Q: What does PBEsol give for BaAg2As2 [I4/mmm]?
A: The V/N is 22.7 Å^3/atom.
Measurements on it find a volume of 23.02 Å³/atom (295 K, diffraction).

Task: estimate the SevenNet-0 (machine-learned potential) result for In2Ga3Al3N8 [Cm].
Answer: V/N 12.3 Å^3/atom

Q: What does SCAN give for KSr2AsI2 [P-6m2]?
A: The V/N is 38.1 Å^3/atom.

Q: What does PBE give for Zn8S3Se3Te2 [P3m1]?
A: The V/N is 23.7 Å^3/atom.

Q: What does PBE give for SrIBr [P4/nmm]?
A: The V/N is 39.1 Å^3/atom.

Task: estimate the PBE result for NaBiZr2O6 [Amm2].
Answer: V/N 14.7 Å^3/atom

Task: estimate the PBEsol result for ZrN [Fm-3m] (external pressure of 9 GPa).
Answer: V/N 11.4 Å^3/atom
Experiment gives ZrN (Fm-3m) at ambient pressure a volume of 11.99 Å³/atom (diffraction).

Task: estimate the SevenNet-l3i5 (machine-learned potential) result for Sr2SnZrO6 [Amm2] (external pressure of 4 GPa).
Answer: V/N 14.0 Å^3/atom